DFT results

Crystal, Symmetry, Case, Theory, Result, expt.
L12 Cu₃Pd, Pm3̄m, -, r²SCAN, bulk modulus 169 GPa, -
BeSn3RuF4, P-43m, -, r2SCAN+rVV10, energy of formation -1.9 eV per atom, -
GdSbSiO₆, P312, temperature: 300, Boltzmann equation in r2SCAN, "mean width of the phonons, as a share of their frequency, at 300 K by the Boltzmann equation in r2SCAN 0.94 %; share of the lattice thermal conductivity that is tunnelling between modes at 300 K by the Boltzmann equation in r2SCAN 1.55 %", -
orthorhombic GeSe, -, -, r²SCAN, computed least direct gap 1.12 eV, "smallest direct gap 1.15 eV (single crystal, room-temperature absorption)"
Rb4SnO4, P-43n, -, r²SCAN, density 4.45 g/cm³; energy above competing phases 24 meV/atom; cohesive energy 3.56 eV/atom, -
ZrMgSb, I4/mmm, -, "the bands' velocities (r2SCAN, with PBEsol's spin-orbit correction)", "plasma energy in r2SCAN, with any correction for spin-orbit coupling 4.33 eV", -
Al₂Te₃, Cmc2₁, "gap: HSE06, wavelength: 589, thickness: 500", "r2SCAN with independent particles and HSE06's gap, at long wavelengths", long-wave refractive index by independent particles 2.74; long-wave birefringence by independent particles 0.151, -
Ru₂OCl₆, C2/m, -, the Bethe-Salpeter equation for an X-ray absorption spectrum (on r2SCAN's bands), cross-section at the first peak of the O K edge by the Bethe-Salpeter equation 5.57 Mb, -
Mo₅SrO₈, P2₁/c, "temperature: 900, bands: hse06, doping: 19", "Boltzmann transport in two models of scattering (r2SCAN's bands fitted to HSE06's, with spin-orbit coupling)", two-signed Seebeck coefficient at 900 K 0.0 μV/K, -
MgSb2O, Pmna, -, r²SCAN, density 5.77 g/cm³; energy above competing phases 154 meV/atom; cohesive energy 3.74 eV/atom; states at Fermi level 0.07 per eV per atom, -
CuPbOSe, P4/nmm, -, "r2SCAN, for the best-conducting or the mean polarisation", energy of the lowest plasmon for the best-conducting or the mean polarisation 1.48 eV, -
TiHf₃N₄, I4/mmm, -, GGA-PBEsol, bulk modulus 284 GPa, -
ScGe₂SbTe₆, R3, -, r2SCAN+rVV10, net moment 0.0 μB per atom, -
Bi4Pt4O13, F-43m, (331) surface, r²SCAN, surface energy 1.0 J/m², -
LiF, P6₃/mmc, -, DD-r2SCANH, excess of the least direct gap over the band gap by DD-r2SCANH 0.00 eV, -
NaThS2, R-3m, (0001) surface, r2SCAN+rVV10, surface energy 0.7 J/m², -